DFT results

When Ru2PtNi (Cmmm, #65) (+0.8% biaxial strain in the (100) plane) is calculated with HSE06, the computed band-gap energy is 0.00 eV.

We ran LDA on Sn3Si4Ge7 (R3m, #160) and found that its volume per atom is 23.3 A^3/atom.

When Ti3MoCo2 (Fmm2, #42) is calculated with optB88-vdW, the near-Fermi-level density of states (DOS, window half-width ≈ 0.2 eV) is 1.288 states/eV per atom.

We ran HISS on Ga2AlAs3 (F222, #22) and found that its volume per atom is 18.4 A^3/atom.

When rock-salt HfN (Fm-3m) (-1% biaxial strain in the (111) plane) is calculated with r2SCAN, the computed band-gap energy is 0.00 eV. When unstrained HfN (Fm-3m) is measured, the band gap is 0 eV (a metal, no gap).

When Mg2CdO3 (P-3m1, #164) is calculated with r2SCAN (remark: without LO-TO splitting), the ω_max(Γ) is 600 1/cm.

We ran PBEsol on ScZrN (P-6m2, #187) (+0.75% biaxial strain in the (11-20) plane) and found that its near-Fermi-level density of states (DOS, window half-width ≈ 0.2 eV) is 0.370 states/eV per atom, its strain-induced change in total energy is 1.466 meV/atom and its mean biaxial stress (tension positive) is 2.012 GPa.

We ran LDA on Ba2AgSi (R3m) and found that its near-Fermi-level density of states (DOS, window half-width ≈ 0.2 eV) is 0.648 states/eV per atom and its avg. Fermi velocity vF is 3.025 10⁵ m/s.

We ran PBEsol on CdHg6S7 (R3m) and found that its G_VRH is 15.88 GPa, its VRH-averaged elastic modulus E is 43.80 GPa, its elastic stiffness c11 is 87.85 GPa, its elastic stiffness c12 is 49.84 GPa, its elastic stiffness c13 is 43.94 GPa and its elastic stiffness c33 is 93.00 GPa.

We ran LDA on KSrRhF6 (P312) (+1% biaxial strain in the (11-20) plane) and found that its volume per atom is 15.6 A^3/atom.

When Ti3CuAl2 (P4/mmm, #123) is calculated with PBEsol, the a-axis lattice constant is 2.788 Å, the unit-cell parameter c is 11.62 Å, the density ρ is 4.800 g/cm³ and the mean nearest-neighbour distance is 2.728 Å.

When Ba2SrPbPt2O6 (Cm, #8) (-1.6% biaxial strain in the (010) plane) is calculated with HSE06 (remark: without LO-TO splitting), the ω_max(Γ) is 585 1/cm.